When a Sb substitutional on Mo (Sb_Mo) in tetragonal MoSiC2 in P-4m2, no. 115 (1 in 8) is calculated with WC, the near-Fermi-level density of states (DOS, window half-width ≈ 0.4 eV) is 0.603 states/eV per atom.
We ran PET-OMat-S (machine-learned potential) on tetragonal AlBP2 in P-4m2, no. 115 (remark: doubtful: the cell and its end members may not have kept one structure) and found that its mixing energy relative to BP and AlP in the F-43m structure is 258.7 meV/atom.
When tetragonal LaTaO4 in I-4m2, no. 119 is calculated with HSE06@PBE, the calculated bandgap energy is 4.19 eV.
We ran GGA-PBEsol on monoclinic CoCu4(100) surface in C2/m, no. 12 (3.6 Å film) and found that its mean distance to the closest neighbouring atom is 2.444 Å, its slab thickness between the outermost nuclei is 2.638 Å and its shortest interatomic distance d_min is 2.440 Å.
When CsCl-type MgRh in Pm-3m, no. 221 is calculated with GGA-PBE, the Fermi velocity averaged over the Fermi surface is 5.766 10⁵ m/s.
We ran GGA-PBE on rhombohedral InGaSbP in R3m, no. 160 (remark: doubtful: the cell and its end members may not have kept one structure) and found that its mixing energy relative to InGaP2 and InGaSb2 in the R3m structure is 127.9 meV/atom.
When Pt8GeSi3 in C2/m is calculated with SevenNet-0 (machine-learned potential) (remark: doubtful), the VRH shear modulus G is 24.61 GPa, the VRH-averaged elastic modulus E is 70.73 GPa and the Hill-averaged Poisson ratio is 0.437.
When B1 CaTe is calculated with GGA-PBEsol, the cell volume per atom is 31.2 A^3/atom. As measured, it has a volume of 31.93 Å³/atom (diffraction).